Computed values

1. SrMn2NAs (Cmcm): HSE (remark: doubtful: it relaxed to a cell whose proportions differ from the given one's by over 8%) V/N 18.0 Å³/atom
2. BaPtZn (P63/mmc), -1% [11-20] uniaxial strain: PET-OMat-S (machine-learned potential) V/N 26.9 Å³/atom
3. CaY2Zn2Au (I4mm): MACE-MPA-0 (machine-learned potential) bulk modulus K 49 GPa
4. AgZn2AlS4 (I-42m): optB86b-vdW E_form -0.88 eV atom⁻¹
5. Mg3RhAl3Si2 (P-62m): GGA-PBEsol V/N 16.9 Å³/atom
6. LaIrP (I41md): r²SCAN+rVV10 DOS near EF (about ±0.2 eV) 0.569 states/eV per atom
7. Rb2BaCd2O4 (C2/m): GGA-PBEsol V/N 20.7 Å³/atom
8. Ta5NbS6 (P-31m): PBEsol+DMFT largest persistent d-electron local moment in the paramagnet 0.152 μ_B, maximum short-time (τ = 0) d-shell moment 1.693 μ_B, quasiparticle mass enhancement 1.022
9. Hf2MoN (Immm): optB86b-vdW DOS near EF (about ±0.2 eV) 0.667 states/eV per atom, mean magnitude of the group velocity on the Fermi surface 2.973 10⁵ m/s
10. MgLi2SnTe4 (I-4), at 3 GPa: HSE computed band gap 1.90 eV
11. delta-TaNO: r²SCAN a-axis lattice constant 3.913 Å, lattice parameter c 10.30 Å, crystallographic density Dx 8.880 g/cm^3, average nearest-neighbor distance 1.952 Å, min. O–1NN distance 1.969 Å, longest O–X distance (X = first-shell neighbor) 1.969 Å
12. calcium pyroniobate (Ca2Nb2O7) (C2/m): optB86b-vdW computed band gap 4.11 eV; vs experiment: Ca2Nb2O7 (phase not stated): band gap = 4.3 eV (powder)
13. NaKO (R3m): GGA-PBEsol computed band gap 1.52 eV
14. YCo2Ag (P4/mmm), on the lattice of ScCo2Ag: HSE magnetic moment per atom 0.45 μ_B/atom
15. Cd3HgZn2S6 (P3m1): Stillinger-Weber (force field) bulk modulus K 76 GPa
16. Cd3Zn2STe4 (Imm2): Stillinger-Weber (force field) polycrystalline shear modulus in the Voigt-Reuss-Hill approximation 22.19 GPa, modulus of elasticity (Hill average) 57.80 GPa, isotropic Poisson ratio (VRH) 0.303, longitudinal sound velocity vl (polycrystalline) 3.729 km s⁻¹, vt (polycrystal) 1.984 km s⁻¹, elastic-constant Debye temperature TD 212.9 K
17. Cu2Au3Sn (C2/m): GGA-PBEsol (remark: doubtful) a-axis lattice constant 8.743 Å, length of lattice vector b 3.961 Å, lattice parameter c 5.810 Å, cell angle beta (conventional cell) 105.6 degrees
18. Be2CdZn2S5 (R3m): SevenNet-l3i5 (machine-learned potential) softest optical mode frequency at q = 0 (negative if unstable) 42.79 cm^-1
19. GeInSbSe (P3m1), fixed GeGaSbSe cell: B3PW91 computed smallest direct gap 1.162 eV
20. Hf3Se5Te (P3m1): r²SCAN+rVV10 E_form -1.44 eV atom⁻¹
21. Ba2LaNbO6 (R-3), -0.8% biaxial strain parallel to (0001): GGA-PBEsol V/N 15.7 Å³/atom; vs experiment: unstrained Ba2LaNbO6 (C2/m): volume = 16.10 Å³/atom (diffraction)
22. Ca2PdZn3 (R-3m): r²SCAN+SOC V/N 19.1 Å³/atom
23. A15 V3Ge (Pm-3n), -1.5% uniaxial strain along [001]: HSE DOS near EF (about ±0.2 eV) 0.794 states/eV per atom, strain energy -0.688 meV per atom, σ (uniaxial, tension positive) -2.505 GPa
24. calcite-type GaBO3 (R-3c): GLLB-SC computed smallest direct gap 6.747 eV